cubic perovskite rubidium calcium fluoride; optB88-vdW; bulk modulus: 54 GPa; vs experimental value: bulk modulus 50 GPa (295 K, high-pressure neutron powder diffraction)
iron oxychloride (space group Pmmn); optB86b-vdW, Reuss's bound, as under hydrostatic pressure; bulk modulus: 30 GPa; vs experimental value: bulk modulus 45 GPa (FeOCl type, 6 K, XRD equation of state)
wolframite indium tantalate (space group P2/c); MS2; bulk modulus: 185 GPa; vs experimental value: bulk modulus 179 GPa (powder, X-ray diffraction under pressure)
Mg7Si4O14(OH)2 (space group C2); rev-vdW-DF2; bulk modulus: 137 GPa; vs experimental value: Mg1.75SiH0.5O4 (alloy, wadsleyite, Imma): bulk modulus 153 GPa (single crystal, hydrous; K0' fixed at 4, single-crystal X-ray diffraction)